ZrTi2O (Cmmm, orthorhombic)
functional: r2SCAN, with independent particles
Im(ñ) of the film at 193 nm: 1.88
film refractive index at 193 nm: 0.96
thickness for OD 3 at 193 nm: 60 nm

Mg3Te2S (Cc)
functional: Boltzmann equation in r2SCAN+rVV10
proportion of κ_L due to wave-like phonon tunnelling at 300 K (Boltzmann equation, r2SCAN): 1.34 %
anisotropy factor κ_lat(max)/κ_lat(min) at T = 300 K from the BTE with the r2SCAN meta-GGA: 1.20
lowest directional κ_L at 300 K (r2SCAN, phonon BTE): 6.36 W m-1 K-1
mean phonon Γ/ω at 300 K (r2SCAN BTE): 0.91 %
orientation-averaged phonon thermal conductivity at 300 K from r²SCAN Boltzmann transport calculations: 7.07 W m-1 K-1
r²SCAN+rVV10 κ_l,avg at T = 300 K and grain size d = 20 nm: 1.62 W m-1 K-1

AgCdSb (F-43m)
functional: r²SCAN
ΔE_f: 0.0 eV atom⁻¹

Hf2In4C5 (R-3m, rhombohedral)
functional: r²SCAN
V/N: 15 Å3/atom

InGa2N3 (Cmc21)
functional: strained cells' stresses (r2SCAN)
longitudinal (P-wave) modulus fed into AMSET: 295 GPa

ordered GeTe0.5S0.5 (Pm, monoclinic)
functional: r2SCAN+rVV10
compression modulus: 25 GPa

Ba4Nb2O9 (P-62m, hexagonal)
functional: PBEsol
ΔE_f: -2.9 eV atom⁻¹

Co5Ni4 (I4/mmm)
functional: r²SCAN
V/N: 11 Å3/atom

KSc5Se8 (C2/m, monoclinic)
functional: HSE06, on the structure from r2SCAN+rVV10
optical dielectric constant ε_∞ calculated with HSE06: 6.54

MnFe5 (Amm2), (106) surface
functional: r²SCAN
surface energy: 2.2 J/m2

huttonite (thorium(IV) silicate)
functional: HSE06
computed band-gap energy: 7.0 eV

NiRh6Ga5 (Immm, orthorhombic)
functional: r²SCAN
ΔE_f: -0.6 eV atom⁻¹

ScGaO3 (P6_3cm, hexagonal)
functional: G₀W₀@r2SCAN, before the exciton
computed fundamental gap from G0W0 without electron–hole interaction: 5.52 eV

Ag2ZnSiO4 (Pc, monoclinic)
functional: r2SCANh
computed lowest direct bandgap: 2.01 eV
computed fundamental gap including spin–orbit effects: 1.86 eV
crystal density: 5.99 g cm⁻³
signed distance to the hull of all other phases (positive above): 5 meV/atom

CaGa2O4 (monocalcium gallate) (P2_1/m, monoclinic)
functional: HSE06
computed band-gap energy: 5.2 eV

Ba3Ag3Zn (Cmcm), (010) surface
functional: r²SCAN
surface energy: 0.5 J/m2

K2LiGaAs2 (Cmce, orthorhombic)
functional: r²SCAN
compression modulus: 28 GPa

BaZnO2 (barium zinc oxide) (P3_121, trigonal)
functional: G₀W₀@r2SCAN (with r2SCAN's spin-orbit coupling added)
computed min. direct gap (G0W0, incl. SOC): 4.40 eV

SrLaNiRuO6 (Pc, monoclinic)
functional: r²SCAN
attenuation length at a wavelength of 30.4 nm from time-dependent DFT: 14.5 nm
attenuation length at a wavelength of 58.4 nm from time-dependent DFT: 7.4 nm
TD-DFT reflectivity R at λ = 30.4 nm: 2.08 %
TD-DFT reflectivity R at λ = 58.4 nm: 8.3 %

NdAgTe2 (P-42_1m, tetragonal)
functional: r2SCANh
remark: 4f moments left out
net spin moment: 0.0 μB/atom

PdSnSe2 (R-3m)
functional: r2SCAN+rVV10
net spin moment: 0.0 μB/atom

Ru3SnC (Pm-3m, cubic)
functional: r²SCAN
compression modulus: 266 GPa

TmPt7Sb2 (I4/mmm, tetragonal)
functional: r²SCAN
λ × mean-squared phonon energy: 32.2 meV²
r2SCAN logarithmically averaged phonon energy ħω_log: 10.0 meV

LiSb2Te4 (R-3m, rhombohedral)
functional: r2SCAN+rVV10
net spin moment: 0.0 μB/atom

LuTiSbO6 (P312, trigonal)
functional: Boltzmann equation in r2SCAN
proportion of κ_L due to wave-like phonon tunnelling at 300 K (Boltzmann equation, r2SCAN): 2.00 %
anisotropy factor κ_lat(max)/κ_lat(min) at T = 300 K from the BTE with the r2SCAN meta-GGA: 1.13
r2SCAN phonon thermal conductivity κ_ph in the direction of poorest heat conduction at 300 K: 8.05 W m-1 K-1
mean phonon Γ/ω at 300 K (r2SCAN BTE): 1.60 %
orientation-averaged phonon thermal conductivity at 300 K from r²SCAN Boltzmann transport calculations: 8.74 W m-1 K-1

U2Rh12Si7 (P-3, trigonal)
functional: Meep, on r2SCAN
polarization extinction ratio (PER) of the wire grid at 365 nm: 26.4 dB
transmission of the wire grid at 365 nm: 65 %

ordered In0.75Ga0.25P (I-42m, tetragonal)
functional: HSE06
computed lowest direct bandgap: 1.67 eV
measured: In0.75Ga0.25P (P63mc): band gap = 1.6 eV (nanostructure, 10 K, photoluminescence assigned to band-to-band emission)

ZnIn2GeP4 (I-42m, tetragonal)
functional: HSE06
smallest vertical energy difference, up to 5 eV, between the electron band and the next band near the conduction band edge in HSE06: 0.45 eV

CuZr4S8 (F-43m, cubic)
functional: r²SCAN
G-modulus: 32 GPa
elastic modulus: 83 GPa

CsIn5S8 (C2/m, monoclinic), (201) surface plane
functional: r2SCAN+rVV10
VBM depth below vacuum: 5.4 eV

Te2Se (P6_3mc, hexagonal)
functional: HSE06
computed lowest direct bandgap: 0.70 eV
computed fundamental gap including spin–orbit effects: 0.13 eV

Sc2Cu2P3 (C2/m, monoclinic)
functional: r2SCAN, from the Fermi surface
average plasma frequency ω_p: 1.26 eV